Q: What does PBE+U give for Mn2Zn2Ga2O7 (P63/mmc, no. 194)?
A: The net spin moment is 0.77 Bohr magnetons per atom.

Task: estimate the HSE06@PBE result for Ca2CdSnCl8 (P4mm, no. 99).
Answer: theoretical minimum vertical band gap 3.485 eV

Q: What does PET-OMat-S (machine-learned potential) give for α-NiS (P63/mmc, no. 194) (-1.2% biaxial strain in the (11-20) plane)?
A: The E(ε) − E(0) is 1.517 meV atom⁻¹ and the mean biaxial stress (tension positive) is -1.665 GPa.

Task: estimate the r²SCAN+D3(BJ) result for HfZr2TiSe8 (P2/m) (+0.5% biaxial strain in the (100) plane).
Answer: E(ε) − E(0) 0.479 meV atom⁻¹ and mean biaxial stress (tension positive) 0.706 GPa

Task: estimate the r²SCAN result for ilmenite-type MnSnO3.
Answer: volume 12.1 Å³/atom
When it is measured, the volume is 12.02 Å³/atom (diffraction).

Task: estimate the HSE result for a free-standing 2D crystal of Ge2SbScSe5 (-1% biaxial strain in its plane) (remark: doubtful).
Answer: conduction band minimum below the vacuum level 3.79 eV

Q: What does PET-MAD-S 1.6 (machine-learned potential) give for ordered CdS0.4Se0.4Te0.2 (I4mm, no. 107)?
A: The volume is 23.2 Å³/atom.

Task: estimate the Tersoff (force field) result for ordered Si0.5Ge0.5 (Pmma, no. 51).
Answer: B_0 86 GPa

Task: estimate the PBE+D3(BJ) result for alpha-MgCl2 (R-3m) (+1% biaxial strain in the (0001) plane) (remark: without LO-TO splitting).
Answer: highest phonon wavenumber at q = 0 (without LO–TO splitting) 339 cm^-1

Task: estimate the r²SCAN result for BaAu5 (P6/mmm, no. 191) (+4.5% uniaxial strain along [1-100]).
Answer: a-axis lattice constant 5.999 Å, mass density 13.80 g/cm3, mean nearest-neighbor separation 2.899 Å, smallest first-neighbour distance of gold 2.804 Å, longest Au bond length in the first coordination shell 2.999 Å and mean lateral strain ε_lat -1.658 %
As measured, unstrained BaAu5 (CaZn5 type, P6/mmm) has a = 5.69, c = 4.54 Å.

Q: What does r²SCAN give for SnHfO4 (Cmmm, no. 65) (remark: doubtful: two programs disagree under PBEsol; without LO-TO splitting)?
A: The highest phonon wavenumber at q = 0 (without LO–TO splitting) is 785 cm^-1.

Task: estimate the GGA-PBE result for ScGa2AlO6 (R3) (+1.2% uniaxial strain along [0001]).
Answer: directionally averaged hole effective mass (harmonic mean) 2.188 m0

Q: What does rev-vdW-DF2 give for Cs2AuInBr6 (Fm-3m, no. 225) (at 2 GPa)?
A: The volume is 32.0 Å³/atom.

Q: What does SevenNet-0 (machine-learned potential) give for ordered SrHf0.5Ti0.5O3 (P4/m, no. 83) (-0.5% uniaxial strain along [001])?
A: The volume is 13.1 Å³/atom.

Q: What does r²SCAN give for CdMg2Bi2 (P-3m1, no. 164)?
A: The near-Fermi-level density of states (DOS, window half-width ≈ 0.2 eV) is 0.181 states/eV per atom.

Q: What does GGA-PBEsol give for NaSr2AsI2 (P-6m2, no. 187) (remark: without LO-TO splitting)?
A: The highest phonon wavenumber at q = 0 (without LO–TO splitting) is 185 cm^-1.

Q: What does GGA-PBEsol give for ZrO2 (P42/nmc) (+2.4% uniaxial strain along [001])?
A: The E(ε) − E(0) is 5.098 meV atom⁻¹ and the uniaxial tensile stress (negative in compression) is 6.369 GPa.

Q: What does GGA-PBE give for Ge2Si (Fm-3m)?
A: The near-Fermi-level density of states (DOS, window half-width ≈ 0.2 eV) is 0.518 states/eV per atom, the average band velocity magnitude at E_F is 11.36 10⁵ m/s, the polarization-averaged intraband plasma energy is 9.780 eV and the direction-averaged ρλ is 6.180 10⁻¹⁶ Ω m².

Q: What does PET-MAD-S 1.6 (machine-learned potential) give for WC-type NbN (P-6m2)?
A: The volume is 11.0 Å³/atom.
As measured, it has a volume of 10.44 Å³/atom (diffraction).

Task: estimate the AM05 result for ordered Hf0.75Ti0.25B (Cmmm, no. 65).
Answer: E_f -0.37 eV/atom

Task: estimate the GGA-PBEsol result for PbBrI (F-43m, no. 216) (at 4 GPa).
Answer: B_0 51 GPa

Q: What does PET-OMAD-S (machine-learned potential) give for rutile TiO2?
A: The E − E(Pnma) is -33.32 meV atom⁻¹.

Q: What does r²SCAN give for ZnPb3 (P63/mmc, no. 194)?
A: The a-axis lattice constant is 6.746 Å, the cell parameter along the c axis is 5.636 Å, the mass density is 10.27 g/cm3 and the mean nearest-neighbor separation is 3.324 Å.

Q: What does PBE+D3(BJ) give for TiPtS2Se2 (P2/m, no. 10)?
A: The mass density is 6.531 g/cm3, the mean nearest-neighbor separation is 2.458 Å, the a-axis lattice constant is 5.659 Å, the lattice parameter b is 3.545 Å, the cell parameter along the c axis is 5.909 Å and the ∠(a, c) of the conventional cell is 94.09 degrees.

Q: What does GGA-PBEsol give for TiMo4 (R-3m, no. 166) (at 2 GPa)?
A: The near-Fermi-level density of states (DOS, window half-width ≈ 0.2 eV) is 0.896 states/eV per atom.

Task: estimate the GGA-PBE result for hexagonal close-packed Y (+1.2% biaxial strain in the (0001) plane).
Answer: volume 33.5 Å³/atom
Measurements on unstrained Y (P63/mmc) find a volume of 33.01 Å³/atom (diffraction).

Q: What does GGA-PBEsol give for MnNb2O6 (P42/mnm, no. 136)?
A: The mass density is 5.419 g/cm3, the mean nearest-neighbor separation is 1.995 Å, the a-axis lattice constant is 4.733 Å, the cell parameter along the c axis is 9.211 Å and the average nearest-neighbor distance at the 6-coordinate Mn site is 2.105 Å.
When MnNb2O6 (columbite, Pbcn) is measured, the density is 5.316 g/cm³ (X-ray density).

Task: estimate the SCAN result for La2ScAlO6 (R-3, no. 148) (-0.8% biaxial strain in the (0001) plane).
Answer: m_e* 1.58 m0

Task: estimate the GGA-PBE result for LiLa4AuO8 (Cmmm, no. 65) (+3% uniaxial strain along [001]).
Answer: theoretical electronic band gap 1.74 eV

Q: What does LDA give for ordered Na0.5Li0.5Ta0.5Nb0.5O3 (R3, no. 146)?
A: The volume is 11.0 Å³/atom.

Q: What does GW (G0W0@PBE) give for rhombohedral BaTiO3 (-1.6% biaxial strain in the (0001) plane)?
A: The theoretical minimum vertical band gap is 4.436 eV.
As measured, unstrained BaTiO3 (P4mm) has a smallest direct gap of 3.05 eV (298 K, optical absorption).

Q: What does GGA-PBE give for ZrAgZnC2 (I-4m2, no. 119) (at 3 GPa)?
A: The volume is 18.6 Å³/atom.